Computed values

Q: What does r2SCAN+U give for cubic magnesium cobalt oxide (Mg<sub>6</sub>CoO<sub>8</sub>) [Fm-3m, no. 225]?
A: The V/N is 9.7 Å³ per atom.

Task: estimate the r²SCAN result for orthorhombic zinc chromium nitride (Zn<sub>2</sub>CrN<sub>3</sub>) [Cmc2<sub>1</sub>, no. 36].
Answer: V/N 11.3 Å³ per atom

Q: What does r²SCAN give for monoclinic vanadium diphosphide (VP<sub>2</sub>) [C2/m, no. 12]?
A: The V/N is 13.6 Å³ per atom.

Q: What does r2SCAN+rVV10 give for Ba2YGaS5 [P-1]?
A: The V/N is 26.1 Å³ per atom.

Task: estimate the r2SCAN+rVV10 result for monoclinic Cl6HoNa3 [P21/c, #14].
Answer: V/N 24.1 Å³ per atom
Experiment gives it a volume of 25.39 Å³/atom (293 K, diffraction).

Q: What does r2SCAN+rVV10 give for Ag2HgSnTeS3 [Cm]?
A: The V/N is 26.1 Å³ per atom.

Task: estimate the r²SCAN result for delta1-molybdenum mononitride.
Answer: V/N 10.1 Å³ per atom
In experiments on MoN (P63mc), the volume is 10.01 Å³/atom (diffraction).

Task: estimate the r²SCAN result for BaAl2O4 [P6322].
Answer: V/N 14.9 Å³ per atom
In experiments on it, the volume is 14.88 Å³/atom (diffraction).

Q: What does r2SCAN+rVV10 give for cubic thallium niobium sulfide (Tl<sub>3</sub>NbS<sub>4</sub>) [I-43m, no. 217]?
A: The V/N is 27.8 Å³ per atom.

Q: What does r²SCAN give for trigonal Ca<sub>10</sub>(PO<sub>4</sub>)<sub>6</sub>Se [P-3, no. 147]?
A: The V/N is 13.0 Å³ per atom.
Measurements on it find a volume of 13.04 Å³/atom (diffraction).

Task: estimate the r2SCAN+U result for perovskite FeTiO3 [Pnma].
Answer: V/N 10.1 Å³ per atom
In the lab, FeTiO3 (R-3) shows a volume of 10.53 Å³/atom (diffraction).

Q: What does r²SCAN give for Ca3Al2N4 [P21/c]?
A: The V/N is 13.6 Å³ per atom.
Experiment gives it a volume of 13.71 Å³/atom (293 K, diffraction).

Task: estimate the r²SCAN result for monoclinic Ca<sub>2</sub>V<sub>2</sub>O<sub>7</sub>(O<sub>2</sub>) [C2/c, no. 15].
Answer: V/N 15.0 Å³ per atom

Task: estimate the r²SCAN result for rhombohedral indium trifluoride (InF<sub>3</sub>) [R-3c, no. 167].
Answer: V/N 14.8 Å³ per atom
Experiment gives it a volume of 15.19 Å³/atom (diffraction).

Q: What does r²SCAN give for chalcopyrite beryllium silicon nitride?
A: The V/N is 8.3 Å³ per atom.
Experiment gives BeSiN2 (Pna21) a volume of 8.36 Å³/atom (diffraction).

Task: estimate the r²SCAN result for Sc3RhO6 [R-3].
Answer: V/N 11.6 Å³ per atom

Task: estimate the r2SCAN+rVV10 result for trigonal mercury tin selenide (HgSnSe) [P3m1, no. 156].
Answer: V/N 27.5 Å³ per atom

Q: What does r²SCAN give for Mg3PtO2(BO3)2 [C2/m]?
A: The V/N is 9.8 Å³ per atom.

Task: estimate the r2SCAN+rVV10 result for monoclinic Cs<sub>2</sub>SnI<sub>4</sub>Br<sub>2</sub> [C2/m, no. 12].
Answer: V/N 40.8 Å³ per atom

Task: estimate the r2SCAN+rVV10 result for orthorhombic K<sub>2</sub>SiAs<sub>2</sub> [Ibam, no. 72].
Answer: V/N 29.0 Å³ per atom

Q: What does r²SCAN give for triclinic chromium vanadium selenide (CrV<sub>3</sub>Se<sub>6</sub>) [P-1, no. 2]?
A: The V/N is 20.4 Å³ per atom.

Task: estimate the r2SCAN+rVV10 result for PuBr3-type neptunium(III) bromide.
Answer: V/N 29.8 Å³ per atom
Experiment gives NpBr3 (P63/m) a volume of 29.73 Å³/atom (diffraction).

Task: estimate the r2SCAN+rVV10 result for CrSiSe3 [R-3].
Answer: V/N 22.0 Å³ per atom

Q: What does r2SCAN+U give for monoclinic terbium nickel manganese oxide (Tb<sub>2</sub>NiMnO<sub>6</sub>) [P2<sub>1</sub>/c, no. 14]?
A: The V/N is 10.9 Å³ per atom.

Q: What does r²SCAN give for rhombohedral calcium scandium rhodium oxide (Ca<sub>3</sub>ScRhO<sub>6</sub>) [R-3c, no. 167]?
A: The V/N is 12.1 Å³ per atom.

Task: estimate the r2SCAN+rVV10 result for tetragonal cesium silver chloride (CsAgCl<sub>3</sub>) [I4/mmm, no. 139].
Answer: V/N 26.8 Å³ per atom
When it is measured, the volume is 28.23 Å³/atom (diffraction).

Q: What does r²SCAN give for tetragonal zirconium titanium arsenide (ZrTiAs) [I4/mmm, no. 139]?
A: The V/N is 17.7 Å³ per atom.

Task: estimate the r2SCAN+rVV10 result for BaCaZnP2 [Cmc21].
Answer: V/N 24.5 Å³ per atom

Q: What does r²SCAN give for matlockite-type lead bromide fluoride?
A: The V/N is 22.5 Å³ per atom.
Experiment gives PbBrF (P4/nmm) a volume of 22.10 Å³/atom (diffraction).

Task: estimate the r²SCAN result for YPtIn [P-62m].
Answer: V/N 21.7 Å³ per atom

Task: estimate the r2SCAN+rVV10 result for monoclinic AgAlP<sub>2</sub>Se<sub>6</sub> [C2, no. 5].
Answer: V/N 23.6 Å³ per atom

Task: estimate the r²SCAN result for tetragonal silver zinc gallium oxide (AgZn<sub>2</sub>GaO<sub>4</sub>) [I-42m, no. 121].
Answer: V/N 12.6 Å³ per atom